Computed values

Formula	Space group	Theory	Remark	Atomic volume [A^3/atom]	measured
AlOCl (aluminum oxychloride)	Pmmn	revPBE+D3	-	14.8	volume 16.71 Å³/atom (diffraction)
TaNi3	P21/m	r2SCAN+D3	-	11.8	TaNi3 (Pmmn): volume 12.22 Å³/atom (diffraction)
Tl₂Hg₃S₄	C2/c	BEEF-vdW	it relaxed far from the starting structure	31.0	volume 25.07 Å³/atom (293 K, diffraction)
NaVSi2O6	C2/c	vdW-DF3-opt2	-	10.7	volume 10.70 Å³/atom (diffraction)
PbB4O7	Pmn21	BEEF-vdW	-	8.8	volume 8.58 Å³/atom (293 K, diffraction)
CaSiN₂ (calcium silicon nitride)	Pbca	DFT (PBE)	-	12.3	volume 12.11 Å³/atom (150 K, diffraction)
ErAu₂	I4/mmm	rev-vdW-DF2	-	20.2	volume 19.94 Å³/atom (diffraction)
K₃Cu₃Th₂S₇	Cmcm	SCAN	-	23.4	K3Cu3Th2S7 (Pbcn): volume 23.32 Å³/atom (273 K, diffraction)
cubic scandium fluoride	-	B3LYP	-	16.7	volume 16.15 Å³/atom (300 K, diffraction)
Li₂In₂GeSe₆	Cc	rev-vdW-DF2	-	26.0	volume 25.68 Å³/atom (296 K, diffraction)
C15 ScCo₂	-	r2SCAN+D4	-	13.5	volume 13.63 Å³/atom (diffraction)
monoclinic lithium carbonate	-	r2SCAN meta-GGA	-	9.6	volume 9.74 Å³/atom (diffraction)
CsCl-type LaAg	Pm3̄m	PET-MAD (a learned potential that was trained on r2SCAN), at its own relaxed structure and not DFT's	-	27.3	volume 26.58 Å³/atom (diffraction)
TmAu₃	Pmmn	MACE-MPA-0 (a learned potential that was trained on PBE), at its own relaxed structure and not DFT's	-	19.7	volume 18.83 Å³/atom (diffraction)
quartz-type germanium dioxide	-	r2SCANh	-	13.6	volume 13.54 Å³/atom (298 K, diffraction)
anglesite (PbSO4)	Pnma	vdW-DF3-opt2	-	13.3	-